Experiment gives Ni2MnSn (Fm-3m) a formation enthalpy of -0.3078 eV/atom (298 K, direct reaction calorimetry). At the PBE level, Heusler Ni2MnSn (space group Fm-3m) shows a formation enthalpy of -0.18 eV atom⁻¹.
At the optB88-vdW level, In1 Sr2 Te5 Y1 (space group Cmc2_1) (remark: doubtful: it includes the strain energy of another functional's geometry) shows a formation enthalpy of -1.31 eV atom⁻¹.
According to PBEsol, Nb1 Sc1 Y2 (space group Pmm2) has a formation enthalpy of 0.23 eV atom⁻¹.
According to PET-OMAD-S (machine-learned potential), ordered Hf0.25Zr0.5Ti0.25N (space group P2/m) has a formation enthalpy of -1.94 eV atom⁻¹.